Mg3ZnGe2O8 (P-3m1); GGA-PBEsol; average high-frequency dielectric constant: 3.443; isotropically averaged refractive index n(λ → ∞): 1.855; refractive index difference n<sub>e</sub> − n<sub>o</sub>: 0.008
α-Rh<sub>2</sub>O<sub>3</sub>; MACE-MPA-0 (machine-learned potential); volume: 10.9 Å^3/atom
RuCuAl4 (I422); GGA-PBEsol (remark: doubtful: the cell is unstable against strain in DFT); c<sub>11</sub>: 139.3 GPa; c<sub>12</sub>: 154.8 GPa; c<sub>13</sub>: 62.72 GPa; c<sub>33</sub>: 177.1 GPa; c<sub>44</sub>: 41.82 GPa
MoCrSi<sub>2</sub> (#4); GGA-PBEsol; spin polarization near the Fermi level: 15.24 %; maximum local spin moment: 1.020 Bohr magnetons
PbI<sub>2</sub>, Tl atom occupying a Pb lattice site (Tl<sub>Pb</sub>) in a sheet, site fraction 1/12; HSE06 hybrid DFT; ionization energy: 6.33 eV
ZrGa2-type TiAl<sub>2</sub>(100) slab, 7.9 Å thick film; GGA-PBE; average DOS within approximately ±0.2 eV of the Fermi level: 0.779 states/eV per atom
Ni<sub>2</sub>MnGa(100) slab (#139), 5.6 Å thick film; GGA-PBE (remark: doubtful: it includes the strain energy of another functional's geometry); surface energy γ: 1.73 J/m2
Na<sub>4</sub>Fe<sub>3</sub>ZnAs<sub>4</sub> (#25), Pb atom occupying an As lattice site (Pb<sub>As</sub>) (next to 3 Fe and 1 Zn), doped with 12.5% lead; GGA-PBE; cell length a: 3.984 Å; lattice parameter b: 8.062 Å; c-axis length: 7.380 Å; mean dopant-site bond length (CN = 4): 2.761 Å; relative variation of the volume per atom: 3.941 %
Zr<sub>2</sub>SnSiO<sub>8</sub>(100) slab (#119), 3.4 Å thick film; HSE06@PBE; conduction band minimum below the vacuum level: 3.79 eV
NaCuO<sub>2</sub>(100) slab (#12), 8.6 Å thick film; PBEsol+U (remark: doubtful: it includes the strain energy of another functional's geometry); surface energy γ: 0.28 J/m2
InS (#194), 2D slab, thickness of 4 layers; GGA-PBEsol; conduction band minimum below the vacuum level: 4.89 eV
Zn<sub>2</sub>SSe (#186); PBE0@PBE; computed E<sub>gap</sub>: 3.40 eV
Ag<sub>2</sub>NiSn (#129); DFT-LDA; average DOS within approximately ±0.4 eV of the Fermi level: 0.460 states/eV per atom
hexagonal VB<sub>2</sub>, Fe atom occupying a vanadium lattice site (Fe<sub>V</sub>), site fraction 1/8; GGA-PBE; average DOS within approximately ±0.4 eV of the Fermi level: 0.435 states/eV per atom; spin polarization near the Fermi level: 4.22 %; total magnetic moment per cell: 2.625 Bohr magnetons; maximum local spin moment: 1.848 Bohr magnetons
WSTe (#187), neutral missing Te atom (v<sub>Te</sub>), cell size N<sub>atoms</sub> = 24; DFT-LDA; computed energy of the lowest unoccupied state relative to the highest occupied state: 0.000 eV
zircon-type YPO<sub>4</sub>(110) slab, 12.2 Å thick film; PBE0; computed E<sub>gap</sub>: 7.23 eV [experiment: bulk YPO4 (I41/amd): band gap 8.1 eV]
SnSi<sub>2</sub>Ge<sub>3</sub>(010) slab (#44), H-capped slab of thickness 12.1 Å; r2SCAN meta-GGA; conduction band minimum below the vacuum level: 3.44 eV
Al₂GaInO₆ (#8), neutral indium antisite on the aluminum site (site 2 of 2), 30-atom simulation cell; WC; computed widest gap in the density of states around E<sub>F</sub>: 2.670 eV; computed energy of the lowest unoccupied state relative to the highest occupied state: 2.670 eV
layered perovskite Sr<sub>2</sub>VO<sub>4</sub>(001) slab, 19.2 Å thick film; r2SCAN meta-GGA; average DOS within approximately ±0.2 eV of the Fermi level: 0.332 states/eV per atom; spin polarization near the Fermi level: 97.50 %; maximum local spin moment: 1.019 Bohr magnetons
Hf3ZrN4 (Pm-3m), C substituting for N (next to 6 Hf), 1 in 16; GGA-PBEsol; cell length a: 4.519 Å; mean dopant-site bond length (CN = 6): 2.243 Å; relative variation of the volume per atom: 0.489 %
MnP-type WP(001) slab, 9.3 Å thick film; r2SCAN meta-GGA; mean distance to the closest neighbouring atom: 2.446 Å; slab thickness between the outermost nuclei: 8.411 Å; shortest interatomic distance: 2.413 Å
YSc<sub>2</sub>N<sub>3</sub>(110) slab (#139), 4.6 Å thick film; RPBE; ionization energy: 2.46 eV
Ba<sub>2</sub>AlTaO<sub>6</sub> (#225), Hf atom occupying an Al lattice site (Hf<sub>Al</sub>), site fraction 1/4; DFT-LDA (remark: doubtful); total magnetic moment per cell: 0.048 Bohr magnetons; maximum local spin moment: 0.009 Bohr magnetons
Pb4SnS2Te3 (C2/m), neutral S-on-Te antisite (site 1 of 2), 30-atom cell; HSE06@PBE; computed widest gap in the density of states around E<sub>F</sub>: 0.641 eV; computed energy of the lowest unoccupied state relative to the highest occupied state: 0.641 eV
greenockite (CdS), (10-10) face, 14.3 Å thick film; GGA-PBEsol; conduction band minimum below the vacuum level: 4.62 eV [experiment: CdS (P63mc): electron affinity 4.8 eV (single crystal, photoemission)]
Ag(110) slab (#225), 13.2 Å thick film; EAM (force field); surface energy γ: 1.02 J/m2 [experiment: Ag (Fm-3m): mean surface energy 1.13 J/m² (solid-vapor)]
NiFePdCo (#157); EAM (force field); bulk modulus K: 152 GPa
Tl<sub>2</sub>CdSnTe<sub>4</sub>(100) slab (#121), 13.0 Å thick film; GGA-PBE; surface energy γ: 0.11 J/m2
w-BN(11-20) slab (#186), 12.8 Å thick film; HSE06@PBE; conduction band minimum below the vacuum level: 2.10 eV [experiment: BN (cubic, F-43m): electron affinity -0.3 eV]
NbSnS<sub>2</sub> (#194), In atom occupying a Sn lattice site (In<sub>Sn</sub>), site fraction 1/8; WC (remark: doubtful: it includes the strain energy of another functional's geometry); substitution energy: 0.05 eV
Ca<sub>2</sub>N(11-20) slab (#166), 5.3 Å thick film; WC; average DOS within approximately ±0.2 eV of the Fermi level: 0.613 states/eV per atom
InGaS2 (R3m), sheet, 2 layers; HSE06@PBE; computed E<sub>gap</sub>: 2.21 eV